defect chalcopyrite Ga$_{2}$MgSe$_{4}$ by DD-r2SCANH => calculated electronic band gap 3.41 eV; vs observed: band gap = 2.96 eV (defect chalcopyrite-like, tetragonal, powder, 300 K, UV-Vis-NIR diffuse reflectance)